| formula | symmetry | system | functional | remark | result | measured |
|---|---|---|---|---|---|---|
| hexagonal MoSeTe | P63mc, no. 186 | freestanding sheet, 1L | PBE+D3(BJ) | doubtful | effective mass of electrons 0.61 m_0 | - |
| orthorhombic Ag2BaSe4Ti(010) slab | I222, no. 23 | 11.2 Å slab | DFT-PBE | - | valence band maximum below the vacuum level 5.51 eV | - |
| tetragonal Sb2Th(100) slab | P4/nmm, no. 129 | 4.4 Å slab | rev-vdW-DF2 | - | calculated VBM–CBM gap 0.00 eV | - |
| WMoSTe3 | P3m1 | - | rVV10 | - | calculated highest occupied to lowest unoccupied eigenvalue gap 0.143 eV | - |
| trigonal AlInN3Sc | P3m1, no. 156 | - | rev-vdW-DF2 | - | effective mass of electrons 0.54 m_0 | - |
| wurtzite AlN(11-20) slab | - | 11.0 Å slab | DFT-HSE06 | - | calculated VBM–CBM gap 4.18 eV | bulk AlN (wurtzite, P63mc): band gap 6.1 eV (0 K) |
| AgAlSeTe | Cc | - | HSE06@PBE | - | calculated minimum vertical band gap 1.913 eV | - |
| SnGeN2 | Ima2 | - | DFT-PBEsol | - | cell volume per atom 13.8 Å³ per atom | - |
| rhombohedral Co3Fe3Mn2 | R-3m, no. 166 | - | DFT-PBE | - | net magnetization 2.06 μ_B/atom | - |
| trigonal AlGaInN3(11-20) slab | P3m1, no. 156 | 6.6 Å slab | HSE06@PBE | - | calculated VBM–CBM gap 2.10 eV | - |
| α-cristobalite GeO2(001) slab | P41212, no. 92 | 7.2 Å slab | HSE06@PBE | - | E_vac − E_CBM 5.23 eV | - |
| monoclinic CoFe2Mn2NiPt2 | C2/m, no. 12 | - | MACE-MPA-0 (machine-learned potential) | - | formation enthalpy -0.07 eV per atom | - |
| Li5Cl3Br2 | R-3m | - | DFT (LDA) | - | m_h* (harmonic average over directions) 0.816 m_0; G_Hill 24.85 GPa; Hill-averaged Young's modulus 61.11 GPa; stiffness matrix element C11 71.33 GPa; stiffness matrix element C12 21.63 GPa | - |
| Cd2SeS | P4/mmm | - | DFT-PBE | - | cell volume per atom 22.3 Å³ per atom | - |
| orthorhombic Cd2HgSTe2(010) slab | Imm2, no. 44 | 4.5 Å slab | DFT (LDA) | - | surface energy σ 0.29 J/m2 | - |
| Al2BN3 | Amm2 | - | optB86b-vdW | doubtful: it includes the strain energy of another functional's geometry | ΔH_mix relative to BN (P-6m2) and AlN (P-6m2) 113.8 meV atom⁻¹ | - |
| rhombohedral STeW | R3m, no. 160 | freestanding sheet, 1L | PBE+D3(BJ) | doubtful | E_vac − E_CBM 3.01 eV | - |
| rhombohedral AlO3Y | R-3c, no. 167 | - | WC | - | calculated VBM–CBM gap 5.00 eV | - |
| InGaO3 | R3c | - | DFT-PBE | - | formation enthalpy -1.66 eV per atom | - |
| monoclinic B4CoFeW4 | C2/m, no. 12 | - | MACE-MPA-0 (machine-learned potential) | - | compression modulus 390 GPa | - |
| beta-Co(001) slab | - | 5.2 Å slab | DFT (LDA) | doubtful: it includes the strain energy of another functional's geometry | surface energy σ 3.29 J/m2 | Co (Fm-3m): mean surface energy 2.282 J/m² (high temperature, near melting point) |
| HfNb2TiC4 | C2/m | - | SevenNet-l3i5 (machine-learned potential) | - | lowest optical phonon frequency at Γ (imaginary shown as negative) 117.3 1/cm | - |
| IrPd2NiSi2 | P3m1 | (11-20) surface, 5.9 Å film | DFT-r2SCAN | - | average DOS within approximately ±0.2 eV of the Fermi level 0.460 states/eV per atom | - |
| rhombohedral Bi2Se3 | R-3m | sheet, 1 layer | HSE06@PBE | - | calculated VBM–CBM gap 1.43 eV | Bi2Se3 (tetradymite-type layered, R-3m): optical gap 0.58 eV (few layers, film, 4 layers, optical absorption) |
| PbSe | Cmcm | sheet, 2 layers | HSE06@PBE | - | calculated VBM–CBM gap 1.50 eV | bulk PbSe (phase not stated): band gap 0.27 eV (300 K, at L point) |
| tetragonal CuRh2S4 | I41/amd, no. 141 | neutral copper vacancy, vs. pure elements, 28 atoms/cell | DFT-PBE | - | defect formation energy 1.40 eV | - |
| zincite (OZn) | - | (10-10) slab, 8.5 Å slab | DFT-PBEsol | - | E_vac − E_CBM 4.92 eV | electron affinity 4.6 eV ((10-10) face) |
| InGaPSb | P3m1 | neutral Sb-on-P antisite, under -2.4% of biaxial strain in the (0001) plane (on the ordered crystal's own axes), 36-atom cell | DFT-PBE | - | avg. 1NN radial relaxation around the defect (+ outward, − inward) 0.201 Å; maximum host-atom displacement 0.241 Å | - |
| monoclinic AlGaO3 | Cm, no. 8 | neutral aluminum vacancy (6-fold site), vs. pure elements, 30 atoms/cell | DFT-PBE | - | defect formation energy 11.92 eV | - |
| rhombohedral LiNbO3 | R3c, no. 161 | - | SCAN | - | calculated largest spacing between adjacent energy levels near the Fermi level 3.877 eV; calculated highest occupied to lowest unoccupied eigenvalue gap 3.877 eV | optical gap 3.72 eV (single crystal, undoped) |
| monoclinic ordered Sn0.75Si0.25S2 | C2, no. 5 | - | revPBE | - | formation enthalpy -0.36 eV per atom | - |
| monoclinic Ge2Sb2Te5 | Cm, no. 8 | neutral tellurium vacancy (site 3 of 5), vs. pure elements, 36 atoms/cell | r2SCAN+SOC | doubtful: it includes the strain energy of another functional's geometry | defect formation energy 1.41 eV | - |